DFT results

B2 RuAl in Pm-3m was studied in DFT (PBE), where its DOS near EF (about ±0.2 eV) equals 0.814 states/eV per atom and its average vF equals 5.448 10⁵ m/s.
Within PET-MAD-S 1.6 (machine-learned potential), monoclinic Ga₃Ir₂La₂Sb₃ in Cm is found to have a K0 of 85 GPa.
Within GFN1-xTB (tight binding), SnSi5C6 in P3m1 is found to have a CBM effective mass of 0.84 m0.
Within DFT (PBEsol), A15 Ta₃Ge in Pm3̄n is found to have a K0 of 204 GPa.
Within DFT (LDA), orthorhombic NiPdCoMn in Pmm2 (under biaxial strain of -2% in the (001) plane) (remark: doubtful) is found to have a mean atomic volume of 11.2 Å^3/atom.
Within PET-OMAD-S (machine-learned potential), monoclinic Al₆N₃PAs₂ in Cm is found to have a min. optical phonon freq. at Γ (imag. as negative) of 83.83 1/cm.
Within PBE+D3(BJ), In3GaS4 in Pm is found to have a ΔHf of -0.61 eV per atom.
Within DFT (PBE), hexagonal V₃Ta₂C₅ in P6̄m2 (lattice parameters set to Ta₂Nb₃C₅ values) is found to have a DOS near EF (about ±0.2 eV) of 0.710 states/eV per atom, a degree of spin polarisation around EF of 3.86 % and a largest on-site spin moment of 0.736 Bohr magnetons.
Within DFT (PBEsol), SnPbSe2 in R-3m (-3.6% biaxial strain in the (10-10) plane) is found to have a mean atomic volume of 26.3 Å^3/atom.
monoclinic MoNbW₂Ge₂Si₆ in Pm (under biaxial strain of +2% in the (001) plane) was studied in DFT (PBE), where its DOS near EF (about ±0.4 eV) equals 0.239 states/eV per atom.
cubic InKRb₂F₆ was studied in DFT (r2SCAN), where its mean atomic volume equals 19.0 Å^3/atom. Experiment gives InKRb2F6 (Fm-3m) a volume of 18.78 Å³/atom (298 K, diffraction).
Within rev-vdW-DF2, hexagonal ordered W₀.₂₅Mo₀.₇₅S₂ in P6̄m2 is found to have a hole conductivity effective mass (directional harmonic mean) of 0.786 m0.